Simulation summary

We ran DFT-PBEsol on Sr3MgSe2S2 in P4mm (4 + 4 superlattice) and found that its enthalpy of formation is -1.8 eV atom⁻¹.
When RhAl2Cu2 in P4/m (1 + 1 superlattice) is calculated with MACE-MPA-0 (machine-learned potential) (remark: doubtful: it relaxed to a cell whose proportions differ from the given one's by over 8%), the Hill-averaged shear modulus G$_H$ is 51.28 GPa, the E$_{Hill}$ is 138.4 GPa, the ν$_{VRH}$ is 0.349, the longitudinal wave velocity of the polycrystalline aggregate is 5.537 km s⁻¹, the polycrystalline shear wave velocity is 2.666 km s⁻¹ and the elastic Debye temperature θ$_D$ is 378.8 K.
When HfZr$_3$Ti$_3$In in P3m1 (2/2 SL) is calculated with DFT (r2SCAN), the crystallographic density D$_x$ is 7.132 g/cm^3, the mean nearest-neighbour (NN) spacing is 2.990 Å, the length of lattice vector a is 6.200 Å, the cell parameter along the c axis is 9.940 Å, the mean interatomic distance between zirconium and its 12 nearest neighbouring atoms is 3.118 Å and the mean interatomic distance between titanium and its 12 nearest neighbouring atoms is 3.045 Å.
We ran MACE-MPA-0+D3(BJ) (machine-learned potential) on RbHSO$_3$ in P-1 and found that its elastic Debye temperature θ$_D$ is 271.1 K.
We ran hybrid DFT (HSE06) on RaN$_2$ in C2/c and found that its computed band gap is 0.0 eV.
When Mo$_2$RhCo in P4/mmm is calculated with DFT-PBEsol, the volume per atom is 13 A^3/atom.
We ran GLLB-SC on titanium(IV) oxide in I4$_1$/amd and found that its average electron effective mass is 1.16 m₀. Measurements on TiO2 (anatase, I41/amd) find an electron mass of 1 m_e (smallest effective mass, slightly oxygen-deficient).
When a sheet of TaSe2 (two layers, parallel, Se over a deeper Se) is calculated with r²SCAN+rVV10, the computed band gap is 0.0 eV.
When ZnRuPt3 in P2/m (1 + 1 superlattice) is calculated with DFT-PBEsol, the mean density of states in a window of roughly ±0.4 eV centred on E$_F$ is 1.058 states/eV per atom.
We ran rVV10 on MnFeCo$_2$Si$_2$ in Pmc2$_1$ (1/1 SL) (remark: doubtful: it includes the strain energy of another functional's geometry) and found that its enthalpy of formation is -0.3 eV atom⁻¹.
We ran hybrid DFT (HSE06) on CsCl-type PdCu and found that its enthalpy of formation is -0.2 eV atom⁻¹. Measurements on PdCu (Pm-3m) find a formation enthalpy of -25.3 kJ/mol.
When InGaP$_2$ in P3m1 (1/1 SL) is calculated with MACE-MPA-0+D3(BJ) (machine-learned potential), the volume per atom is 23 A^3/atom.
We ran SevenNet-0 (machine-learned potential) on HfTiCu3 in P21/m (2 + 2 superlattice) and found that its compression modulus is 134 GPa.
We ran DFT (LDA) on MnFePtNi$_3$ in Pmmm (1/1 SL) and found that its magnetic moment per atom is 1.2 μB/atom.
We ran DFT (r2SCAN) on V$_2$SnSb in Pmma (2/2 SL) and found that its mean interatomic distance between antimony and its 6 nearest neighbouring atoms is 2.749 Å.
When Ag$_2$ZnCdInGa in Pm (1/1 SL) is calculated with DFT (r2SCAN), the enthalpy of formation is 0.0 eV atom⁻¹.